Calculated properties

scheelite-type ZrGeO4, start: HSE06 / GW (G0W0@HSE06) / calculated energy gap: 6.80 eV
NaLuO2 (space group C2) / HSE / calculated energy gap: 5.71 eV
Rb3WO4F (space group I4/mcm) / r²SCAN / calculated energy gap: 5.74 eV
LiPaO3 (space group Cmcm) / r2SCAN+rVV10 / calculated energy gap: 2.97 eV
chalcopyrite AgAlS2 / HSE / calculated energy gap: 3.17 eV [measured: band gap = 3.13 eV (single crystal, room-temperature gap)]
PbI2 (space group Pmmn) / rev-vdW-DF2 / calculated energy gap: 1.90 eV [measured: PbI2 (P-3m1): band gap = 2.4 eV (approximate)]
ThNI (space group P4/nmm) / HSE / calculated energy gap: 3.65 eV
Tl2MoO6 (space group I-42m) / r2SCAN+U / calculated energy gap: 0.63 eV